Computed values

NbWI2Cl4 (space group P-1); r²SCAN+U+rVV10; volume: 30 Å3/atom
strontium chloride fluoride (space group I41md, #109); r2SCAN; volume: 21 Å3/atom [experiment: SrClF (P4/nmm): volume 19.74 Å³/atom (diffraction)]